First-principles data

SbPO5 (space group Cc) / PBE / crystal density: 3.153 g/cm³ / average nearest-neighbor distance: 1.670 Å / unit cell dimension a: 6.364 Å / unit-cell edge length b: 18.57 Å / length of lattice vector c: 4.847 Å / β (conventional cell): 121.2 °
NiAs-type NiTe (space group P63/mmc), +1% biaxial strain in the (0001) plane, other dimensions held / PW91 / softest optical mode frequency at q = 0 (negative if unstable): 40.07 cm⁻¹
Ir4Ni4Ge3Si5 (space group Pm, #6) / RPBE / calculated E_g: 0.0 eV
CeZnSbO (space group P4/nmm, #129) / LDA / electronic density of states near the Fermi level (within about 0.2 eV): 1.560 states/eV per atom / spin polarization ratio near the Fermi energy: 93.10 % / largest local magnetic moment (spin contribution): 0.852 μ_B
ilmenite MgTiO3, at 2.5 gigapascals / r2SCAN (remark: doubtful) / hole eff. mass (directional harmonic avg.): 2.281 mₑ
MnN (space group Fm-3m, #225) / PET-OMat-S (machine-learned potential) / cell volume per atom: 8 Å^3/atom
B2NP (space group R3m, #160) / SevenNet-0 (machine-learned potential) / K_0: 249 GPa
BiSbS3, two-dimensional crystal / HSE06@PBE (remark: doubtful) / EA: 5.1 eV
tetragonal rutile VO2, biaxially strained by -2.4% in the (001) plane / PBE / cell volume per atom: 10 Å^3/atom [experimental value: unstrained VO2 (P42/mnm): volume 9.77 Å³/atom (diffraction)]
cubic Cs3Sb, under uniaxial strain of +2.4% in the [110] direction, other dimensions fixed / PBE (remark: doubtful) / hole eff. mass (directional harmonic avg.): 0.705 mₑ
ScMn2Sb2 (space group P-3m1), +1.2% biaxial strain in the (0001) plane / PBEsol / unit cell dimension a: 4.311 Å / length of lattice vector c: 6.617 Å / crystal density: 6.210 g/cm³ / average nearest-neighbor distance: 2.661 Å / d_min(Sc–first shell): 2.952 Å / distance from scandium to the furthest atom in its first coordination sphere: 2.952 Å
Ba2HfO4 (space group I4/mmm, #139), at 4 gigapascals / PBE / softest optical mode frequency at q = 0 (negative if unstable): 91.49 cm⁻¹ / mean high-frequency relative permittivity: 4.390
AlNbO4 (space group Pbcn) / PBEsol / E_form: -2.9 eV per atom
NaCuTaNbO6 (space group R3, #146) / optB86b-vdW / conduction-band effective mass: 0.85 mₑ
Ta2TiCN2 (space group Pm) / r2SCAN / calculated E_g: 0.0 eV
ordered Sb2Se1.5Te1.5 (space group Pmn2_1, #31), biaxially strained by +0.5% in the (010) plane / HSE06@PBE / calculated E_g: 0.6 eV [experimental value: unstrained Sb2Se1.5Te1.5 (alloy): optical gap 0.09 eV (optical properties)]
Sn2GeSe6 (space group C2/m, #12), +2.4% biaxial strain in (001), no Poisson relaxation / PBE+D3(BJ) (remark: doubtful: the gap is so narrow that the bands may be crossed or inverted) / calculated minimum vertical band gap: 0.171 eV
ordered HgS0.6Se0.4 (space group R-3m, #166) / WC (remark: doubtful: it includes the strain energy of another functional's geometry) / E_form: -0.1 eV per atom
CoNi6Cu (space group P4/mmm, #123), uniaxial strain ∥ [001]: -0.8% / PBE / net magnetization: 0.6 μB per atom
SrTi2B2O7 (space group R32, #155) / PBEsol / cell volume per atom: 16 Å^3/atom
Au2S3I (space group R-3m) / PBEsol / crystal density: 7.264 g/cm³ / average nearest-neighbor distance: 2.526 Å / unit cell dimension a: 7.479 Å / length of lattice vector c: 17.47 Å / S-site bond length averaged over the 3 nearest neighbours: 2.418 Å
ZrSn2S6 (space group P-3m1, #164) / r2SCAN / hole eff. mass (directional harmonic avg.): 0.894 mₑ
NbTiSi2 (space group Cmmm, #65), cell parameters taken from HfTiSi2 / PBE / electronic density of states near the Fermi level (within about 0.2 eV): 0.635 states/eV per atom
In2Al2AsPSb2 (space group Pmm2, #25), uniaxial strain ∥ [100]: -3% / PET-MAD-S 1.6 (machine-learned potential) / cell volume per atom: 28 Å^3/atom